Computed values

Within HSE06@PBE, CdZnSSe (P3m1) is found to have a computed bandgap of 2.2 eV. Experimentally, Cd0.5Zn0.5S0.5Se0.5 (wurtzite, P63mc) has a band gap of 2.43 eV (film, 300 K, optical transmission).
Within DFT-LDA, MoRu2Al (Fm-3m) is found to have a stiffness matrix element C44 of 121.8 GPa, a Poisson's ratio νH in the Hill approximation of 0.339, a longitudinal sound velocity vl (polycrystalline) of 6.456 km s⁻¹, a polycrystalline shear wave velocity of 3.184 km s⁻¹ and an elastic Debye temperature θD of 445.8 K.
CaCu5-type YCu5 (P6/mmm) was studied in DFT (r2SCAN), where its E_f equals -0.2 eV/atom.
Within MACE-MPA-0 (machine-learned potential), NbCo2Cu (P4/mmm) is found to have a volume per atom of 13 Å3/atom.
Within DFT-LDA, silver is found to have a DOS within ~0.2 eV of EF of 0.263 states/eV per atom and an average band velocity magnitude at EF of 14.19 10⁵ m/s.
Within DFT (PBEsol), stishovite (silica) (at 2 gigapascals) is found to have a unit-cell parameter a of 4.185 Å, a unit-cell edge length c of 2.676 Å, a D_calc of 4.258 g/cc, an average nearest-neighbor distance ⟨dNN⟩ of 1.764 Å, a shortest Si nearest-neighbour distance of 1.764 Å and a longest center-to-vertex distance in the Si coordination polyhedron of 1.810 Å. Measurements on SiO2 (stishovite, P42/mnm) at ambient pressure find a = 4.204, c = 2.678 Å and a density of 4.287 g/cm³.
Within PET-OMAD-S (machine-learned potential), TiWHfC (P-6m2) is found to have an E_f of -0.3 eV/atom.
Within DFT-LDA, Y4AsP3 (Pm-3m) is found to have a compression modulus of 95 GPa.